| formula | space group | theory | remark | net magnetic moment μ [Bohr magnetons per atom] | expt. |
|---|---|---|---|---|---|
| SrTlGe | P3m1 | r²SCAN | - | 0.0 | - |
| BaCdO2 | Pnma | r²SCAN | - | 0.0 | - |
| Zr2H | Pn-3m | r²SCAN | - | 0.0 | - |
| Ca2CuZn2P3 | P63/mmc | r²SCAN+rVV10 | - | 0.0 | - |
| Li5AuN2 | P-3m1 | PBEsol | - | 0.0 | - |
| TlSbS2 | P21/m | r²SCAN+rVV10 | - | 0.0 | - |
| YPd2In | Fm-3m | r²SCAN | - | 0.0 | - |
| NaYHg2 | Fm-3m | r²SCAN | - | 0.0 | - |
| CsI2O5F | Cm | r²SCAN+rVV10 | - | 0.0 | - |
| RbTaOCl4 | Pmn21 | r²SCAN+rVV10 | - | 0.0 | - |
| LiTb3SnTe3 | Pm-3m | r²SCAN | 4f moments left out | 0.0 | - |
| Y2CuO2 | I4/mmm | r²SCAN | - | 0.0 | - |
| half-Heusler TiNiGe | - | r²SCAN | - | 0.0 | - |
| SrN2 | I4/mmm | r²SCAN | - | 0.0 | - |
| InOI | Pmmn | vdW-DF3-opt2 | - | 0.0 | - |
| Rb2LiNbO4 | Cmc21 | r²SCAN | - | 0.0 | - |
| L21 Co2MnSi | - | r²SCAN | - | 1.2 | saturation moment per atom 1.25 μB (Heusler L2_1, low temperature magnetometry) |
| RbHSO4 | P1 | HSE06 | - | 0.0 | - |
| SrCuAs | P63/mmc | r²SCAN+rVV10 | - | 0.0 | - |
| In3TaSe4 | I-43m | r²SCAN+rVV10 | - | 0.0 | - |
| MgTi2CdC | P3m1 | PBEsol | - | 0.0 | - |
| RaBaBi | I4/mmm | r²SCAN | - | 0.0 | - |
| Fe2P-type Mn2P | - | r²SCAN | the magnetic order is undecided | 1.4 | - |
| NaZn2As2 | I4/mmm | rev-vdW-DF2 | - | 0.0 | - |
| cubic YHO | F-43m | r²SCAN | - | 0.0 | - |
| Ca3Y6Cu5Si5 | Amm2 | r²SCAN | the magnetic order is undecided | 0.0 | - |
| Hg3ZrTe2Br6 | P21/c | r²SCAN+rVV10 | - | 0.0 | - |
| NaAu3Bi2 | P3m1 | PBE | - | 0.0 | - |
| KBr3 | I4/mcm | r²SCAN+rVV10 | - | 0.0 | - |
| Ba2PdO3 | Immm | r²SCAN | - | 0.0 | - |
| Hf3Ni3Sb4 | I-43d | r²SCAN+rVV10 | - | 0.0 | - |
| TlCuHfSe3 | Cmcm | HSE06 | - | 0.0 | - |